{"formula": "TiWO₅", "sg": "Pmn2₁, No. 31", "xc": "r²SCAN", "energy of formation [eV/atom]": -2.7}
{"formula": "Mo2STe3", "sg": "P3m1", "case": "-2% biaxial strain in the (0001) plane", "xc": "rev-vdW-DF2", "mean in-plane stress, positive in tension [GPa]": -3.831}
{"formula": "YScIn2N4", "sg": "Cm", "case": "+1.5% shear strain between [001] and [010]", "xc": "MACE-MPA-0 (machine-learned potential)", "energy relative to the unstrained cell [meV/atom]": 0.875, "shear stress [GPa]": 1.430}
{"formula": "BaPbN₂C₂S₂Cl₂", "sg": "Pm, No. 6", "case": "-2.4% uniaxial strain along [010]", "xc": "WC", "volume [Å³/atom]": 21}
{"formula": "27R-SiC", "sg": "R3m", "case": "+1.2% uniaxial strain along [1-100]", "xc": "Tersoff (force field)", "volume [Å³/atom]": 10, "experiment": "unstrained SiC (27-layer polytype, R3m): volume = 10.34 Å³/atom (diffraction)"}
{"formula": "ZrTiPd₂Sn₂", "sg": "P-4m2, No. 115", "case": "at 4 GPa", "xc": "PET-MAD-S 1.6 (machine-learned potential)", "lowest optical phonon at the zone centre (negative if imaginary) [cm⁻¹]": 101.2}
{"formula": "SnC₇", "sg": "P-43m, No. 215", "xc": "PBE", "bulk modulus [GPa]": 265}
{"formula": "Ta₃Nb₂C₅", "sg": "R-3m, No. 166", "case": "+2% uniaxial strain along [11-20], other dimensions held", "xc": "PBEsol", "density of states within about 0.2 eV of the Fermi level [states/eV per atom]": 0.339, "energy relative to the unstrained cell [meV/atom]": 8.237, "uniaxial stress, positive in tension [GPa]": 11.71}
{"formula": "Ta₅VC₄", "sg": "P-3m1, No. 164", "xc": "PET-OMat-S (machine-learned potential)", "elastic constant C11 [GPa]": 366.4, "elastic constant C12 [GPa]": 110.0, "elastic constant C13 [GPa]": 166.6, "elastic constant C33 [GPa]": 422.7, "elastic constant C44 [GPa]": -516.2}
{"formula": "Zn₂SeTe", "sg": "R3m, No. 160", "case": "-2% biaxial strain in the (0001) plane", "xc": "PBE", "volume [Å³/atom]": 26}
{"formula": "Nd₂CuO₄", "sg": "Fmmm, No. 69", "xc": "HSE06", "largest spin moment on one atom [μB]": 2.866, "experiment": "Nd2CuO4 (I4/mmm): ordered moment = 1.3 μB (for Nd, 0.4 K, neutron diffraction)"}
{"formula": "Ru₂GeSi", "sg": "P4/mmm, No. 123", "xc": "PBEsol", "density of states within about 0.2 eV of the Fermi level [states/eV per atom]": 0.144, "Drude plasma energy (mean over directions) [eV]": 5.872, "Drude plasma energy (in the basal plane) [eV]": 6.142, "Drude plasma energy (along c) [eV]": 5.293, "resistivity times mean free path, ρλ (mean over directions) [10⁻¹⁶ Ω m²]": 15.27, "resistivity times mean free path, ρλ (in the basal plane) [10⁻¹⁶ Ω m²]": 14.23}